compound & space group & system & functional & remark & formation energy from the elements [eV/atom] & measured \\
\hline
monoclinic Ca2PtRhSi2 & P21/m, no. 11 & - & DFT (PBEsol) & - & -0.8 & - \\
tetragonal Cr8Co & I4/mmm, no. 139 & - & r2SCAN meta-GGA & - & 0.3 & - \\
tetragonal Hf2ZrNbN4 & I-4m2, no. 119 & - & r2SCAN+SOC & doubtful: it includes the strain energy of another functional's geometry & -1.7 & - \\
monoclinic Rb2Li2PbO4 & C2/m, no. 12 & - & r2SCAN meta-GGA & - & -1.6 & - \\
orthorhombic Pd6NiAl2 & Fmmm, no. 69 & - & HSE06 hybrid DFT & doubtful: it includes the strain energy of another functional's geometry & -0.7 & - \\
trigonal BiGaTeO6 & P312, no. 149 & - & r2SCAN meta-GGA & - & -1.5 & - \\
monoclinic TaNbMoWSe8 & Pm, no. 6 & - & MS2 & doubtful: it includes the strain energy of another functional's geometry & -0.7 & - \\
trigonal Pb2GeBr6 & P-31m, no. 162 & - & r2SCAN+rVV10 & - & -1.1 & - \\
orthorhombic Zr2PtSi2Ge & Pmn21, no. 31 & - & HSE06 hybrid DFT & doubtful: it includes the strain energy of another functional's geometry & -0.9 & - \\
trigonal Cr3WMo2C6 & P3m1, no. 156 & - & optB86b-vdW & doubtful: it includes the strain energy of another functional's geometry & -0.1 & - \\
orthorhombic Cd3Mg2S4Se & Imm2, no. 44 & - & r2SCAN-L & doubtful: it includes the strain energy of another functional's geometry & -1.0 & - \\
TiNb3S8 & P-3m1 & - & r2SCAN+D3(BJ) & - & -1.3 & - \\
GeS2 & Pc & - & HSE06 hybrid DFT & doubtful: it includes the strain energy of another functional's geometry & -0.4 & GeS2 (P21/c): formation enthalpy -125 kJ/mol, or -0.431 eV per atom (at 298 K, by fluorine bomb calorimetry) \\
rhombohedral HfZr3Ir2Ga6 & R3m, no. 160 & - & PET-OMat-S (machine-learned potential) & - & -0.6 & - \\
SnGe5S6 & - & sheet & WC & doubtful: it includes the strain energy of another functional's geometry & -0.2 & - \\
tetragonal K3RbLi4Te4 & I4mm, no. 107 & - & r2SCAN meta-GGA & - & -1.3 & - \\
monoclinic Ba2Ga2SnGeSb6 & Pm, no. 6 & - & optB86b-vdW & doubtful: it includes the strain energy of another functional's geometry & -0.3 & - \\
monoclinic Y3Sc2AlN6 & C2/m, no. 12 & - & r2SCAN+rVV10 & - & -1.9 & - \\
monoclinic Ni3CuSn3 & Cm, no. 8 & - & DFT (PBEsol) & - & -0.1 & - \\
hexagonal YPtSn & P-62m, no. 189 & - & DFT-LDA & doubtful: it includes the strain energy of another functional's geometry & -1.2 & - \\
monoclinic W2S3Se & P2/m, no. 10 & - & r2SCAN+D3(BJ) & - & -0.9 & - \\
orthorhombic MgSbAs & Cmc21, no. 36 & - & revTPSS & doubtful: it includes the strain energy of another functional's geometry & -0.2 & - \\
CaSn2Te3 & P-3m1 & - & OFR2 & doubtful: it includes the strain energy of another functional's geometry & -0.7 & - \\
cubic La6In2CN & Fm-3m, no. 225 & - & DFT (PBEsol) & - & -0.6 & - \\